- Sc2TiNbGe2 (P-4m2), +1.5% (001) biaxial strain: OFR2 N(E) within ~0.2 eV of E_F 0.712 states/eV per atom
- Rh3Ag2 (R-3m): GGA-PBEsol N(E) within ~0.2 eV of E_F 1.128 states/eV per atom
- Mg4CuGa (I422), at 8 GPa: DFT-LDA N(E) within ~0.2 eV of E_F 0.350 states/eV per atom
- CrC2 (P6/mmm), in the unit cell of CrB2: GGA-PBEsol N(E) within ~0.2 eV of E_F 0.635 states/eV per atom, ⟨v_F⟩ 4.392 10⁵ m/s, spin polarization near the Fermi level 31.43 %, maximum local spin moment 2.042 μB, spin-orbit-induced magnetic anisotropy energy (positive for an easy axis) -0.008 meV/atom, magnetocrystalline anisotropy energy per unit volume (positive values favor an easy axis) -0.173 MJ/m³
- Ru9Ni (P-6m2), -1.2% (0001) biaxial strain: GGA-PBEsol N(E) within ~0.2 eV of E_F 0.878 states/eV per atom, strain energy 8.926 meV/atom, average in-plane normal stress (+ tensile, − compressive) -9.086 GPa
- Ta3VCo2 (Fmm2), +1.5% [001] uniaxial strain: r²SCAN+SOC N(E) within ~0.2 eV of E_F 0.892 states/eV per atom
- Sc4Ru2NiGa (R-3m): GGA-PBEsol N(E) within ~0.2 eV of E_F 0.505 states/eV per atom
- PdCoNiAuIn6 (Pm), +3% (001) biaxial strain: DFT-LDA N(E) within ~0.2 eV of E_F 0.375 states/eV per atom
- URuAl5 (P4/mmm): GAM (remark: not the ground state) N(E) within ~0.2 eV of E_F 0.959 states/eV per atom, spin polarization near the Fermi level 53.70 %, maximum local spin moment 2.328 μB
- InZr4TiN4 (Cm): DFT-LDA N(E) within ~0.2 eV of E_F 0.449 states/eV per atom
- MnSn2 (I4/mcm), -1.2% (110) biaxial strain: optB88-vdW N(E) within ~0.2 eV of E_F 0.667 states/eV per atom, spin polarization near the Fermi level -16.49 %, maximum local spin moment 2.645 μB; vs experiment: unstrained MnSn2 (I4/mcm): ordered moment = 2.33 μB (for Mn, neutron diffraction)
- ScRh2PtB (P4/mmm), in the unit cell of ScRh2NiB: DFT-LDA N(E) within ~0.2 eV of E_F 0.071 states/eV per atom